Calculated properties

[r2SCAN meta-GGA] orthorhombic BiSn2Ag7Mg2 (space group No. 65): hyperbolic window width = 0.00 eV, average interband dielectric loss factor ε″ over the 800–2500 nm band = 40
[r2SCAN+rVV10] orthorhombic Sn3SrSb4 (space group No. 62): electronic density of states N(EF) with SO coupling = 0.02 per eV per atom
[r2SCAN+rVV10] monoclinic C14H18Cl2N2Pt (space group No. 14): energy above hull (E_hull) = 152 meV/atom, E_coh = 4.71 eV/atom, crystal density = 2.20 g/cm³, formation energy E_f calculated with spin–orbit coupling (SOC) = -0.163 eV/atom
[r2SCAN+U] rhombohedral Re2CoRa4O12 (space group No. 166): effective density of states in the valence band at 300 K = 3.3e+20 per cm³, splitting between the top valence band and the next same-spin band = 0.13 eV, energy distance to the opposite-spin VBM = 0.34 eV
[r2SCAN meta-GGA] GaSnO2F (space group P4mm), 119Sn Mössbauer spectrum: isomeric shift of Sn referred to CaSnO3 or SnO2 = 3.46 mm/s, quadrupole splitting ΔEQ of Sn = 1.55 mm/s, principal component of the electric field gradient at the tin site = -18.7 ×10²¹ V/m², Sn quadrupolar asymmetry parameter ηQ = 0.00
[r2SCAN + SOC] NaHg2Cl5 (space group P1): VB spin splitting = 7 meV, SOC-induced conduction-band spin splitting = 0.00 meV
[r2SCAN meta-GGA] tetragonal MgSrB12 (space group No. 123): electronic band gap at the r2SCAN level without SOC = 0.34 eV
[r2SCAN + SOC] monoclinic Cs2GeOS2 (space group No. 12): band gap Eg including spin-orbit coupling (r2SCAN) = 3.44 eV
[HSE06 hybrid DFT] orthorhombic Ag2SiTe3 (space group No. 44): calculated bandgap = 0.00 eV
[r2SCAN meta-GGA] Ti5Ge (space group Cmmm): elastic constant C44 = 68.3 GPa, elastic constant C55 = 101 GPa, elastic constant C66 = 67.9 GPa
[r2SCAN+rVV10] triclinic C8H9N3O2 (space group No. 2): cell volume per atom = 8.7 Å³ per atom; vs measured: volume = 9.11 Å³/atom (120 K, diffraction)
[r2SCAN meta-GGA] monoclinic Ga8Zn2Pt (space group No. 12): mean atoms-in-molecules (AIM) charge on Pt = -1.21 e, mean atoms-in-molecules (AIM) charge on Zn = 0.26 e, mean atoms-in-molecules (AIM) charge on Ga = 0.09 e